We ran r²SCAN on the (110) surface of Fe2Pt (I4/mmm) and found that its work function is 4.83 eV.
In experiments on MgS (Fm-3m), the volume is 17.61 Å³/atom (diffraction). When B3 magnesium monosulfide is calculated with HSE, the volume is 22.7 Å³ per atom.
We ran r2SCAN+U on Au2Ba4O7 (P2_1/c, #14) and found that its net moment is 0.00 μB per atom.
When Ti4AlN3 MAX phase (element: N, hole: whole) is calculated with r2SCAN, with a whole hole, the first inflection of the N K edge with a whole hole is 397.8 eV, the first peak of the N K edge with a whole hole is 398.6 eV, the cross-section at the first peak of the N K edge with a whole hole is 1.627 Mb and the tallest peak of the N K edge with a whole hole is 398.6 eV.
When PtLuGe (Pnma, #62) is calculated with r²SCAN, the net moment is 0.00 μB per atom.
When the (010) surface of SrPd4As2 (Cmmm) is calculated with r²SCAN, the surface energy is 0.74 J/m².
When Al2InP3 (Cc, #9) is calculated with r²SCAN, the electron-phonon coupling λ with 0.05 holes per atom in r2SCAN is 0.263, the logarithmic mean energy of the phonons that couple with 0.05 holes per atom in r2SCAN is 22.0 meV, the superconducting temperature by anisotropic theory with 0.05 holes per atom in r2SCAN is 0.0 K and the superconducting temperature with 0.05 holes per atom in r2SCAN is 0.0 K.
When Th5As4Te (C2/m, #12) is calculated with r2SCAN+rVV10, the calculated band gap is 0.00 eV.
We ran r²SCAN on CaRhGe (P4/nmm) and found that its volume is 20.2 Å³ per atom.
We ran HSE on In2AgSbTe2 (I-4m2, #119) (temperature: 300) and found that its lattice thermal conductivity in its best direction at 300 K by the Boltzmann equation in HSE06 is 3.58 W/(m K), its mean lattice thermal conductivity with one isotope of each element at 300 K by the Boltzmann equation in HSE06 is 3.12 W/(m K), its share of the heat-carrying phonons' scattering that is by four-phonon collisions at 300 K by the Boltzmann equation in HSE06 is 23.9 %, its free path beyond which half of the heat is carried at 300 K by the Boltzmann equation in HSE06 is 83.7 nm, its lattice thermal conductivity along a at 300 K by the Boltzmann equation in HSE06 is 3.58 W/(m K) and its lattice thermal conductivity along b at 300 K by the Boltzmann equation in HSE06 is 3.58 W/(m K).
We ran the Boltzmann equation for a metal (r2SCAN, scaled by Ziman's formula, with PBEsol's spin-orbit correction) on Sr2ZrPt7Ge3 (I-4m2) and found that its phonon-limited resistivity at 77 K by Ziman's formula in r2SCAN, with any correction for spin-orbit coupling is 10.58 μΩ cm.
We ran r2SCAN+rVV10 on the (001) face of SbSe2 (C2/m, #12) and found that its surface energy is 0.21 J/m².
When Ga2SnTe (I-42d) is calculated with r2SCAN+rVV10, the volume is 29.5 Å³ per atom.
We ran r2SCAN+rVV10 on InBa2O (Cmcm, #63) and found that its energy of formation is -1.62 eV per atom.
We ran r²SCAN on AlCa2Si3 (Imm2, #44) and found that its volume is 21.0 Å³ per atom.
When HgCuAgGeSe4 (I-4, #82) is calculated with r2SCAN+rVV10, the bulk modulus is 61 GPa.
We ran r²SCAN on chalcopyrite magnesium germanium diarsenide and found that its electron-phonon coupling λ with 0.1 holes per atom in r2SCAN is 0.76, its logarithmic mean energy of the phonons that couple with 0.1 holes per atom in r2SCAN is 11.3 meV, its superconducting temperature by anisotropic theory with 0.1 holes per atom in r2SCAN is 5.6 K and its superconducting temperature with 0.1 holes per atom in r2SCAN is 5.0 K.
In experiments on HfSiO4 (I41/amd), the static permittivity is 9.71 (powder, LCR meter at 1 MHz). We ran r²SCAN on hafnon (hafnium(IV) silicate) and found that its static permittivity is 11.6.
We ran Boltzmann equation in r2SCAN+rVV10 on SnCa2Se4 (Cmmm, #65) and found that its share of the lattice thermal conductivity that is tunnelling between modes at 300 K by the Boltzmann equation in r2SCAN is 4.96 %, its ratio of the best direction's lattice thermal conductivity to the worst's at 300 K by the Boltzmann equation in r2SCAN is 2.09, its lattice thermal conductivity in its worst direction at 300 K by the Boltzmann equation in r2SCAN is 3.07 W/(m K), its mean width of the phonons, as a share of their frequency, at 300 K by the Boltzmann equation in r2SCAN is 1.88 %, its mean lattice thermal conductivity at 300 K by the Boltzmann equation in r2SCAN is 4.24 W/(m K) and its mean lattice thermal conductivity in r2SCAN with dispersion forces at 300 K in grains of 50 nm is 2.8 W/(m K).
When YLaTe3 (Cmcm, #63) is calculated with r²SCAN, the shear modulus is 19 GPa and the Young's modulus is 52 GPa.
When SbAsTe3 (R3m, #160) is calculated with HSE06+D3, the net moment is 0.00 μB per atom.
When Ga2AlN3 (Imm2) is calculated with r²SCAN, the lattice thermal conductivity in r2SCAN at 300 K in the best direction is 149.77 W/(m K).
When FeMn3S6 (P1, #1) is calculated with r²SCAN, the net moment is 0.10 μB per atom.
When SnFeLaSrO6 (P2_1, #4) is calculated with r2SCAN+U, the largest longitudinal piezoelectric stress coefficient is 0.56 C/m², the largest longitudinal piezoelectric strain coefficient is 2.2 pC/N, the largest piezoelectric shear coefficient is 3.0 pC/N, the hydrostatic piezoelectric coefficient is 2.4 pC/N, the least principal strain coefficient in a field along the polar axis is -0.8 pC/N and the largest transverse coefficient e31,f of a clamped film is 0.39 C/m².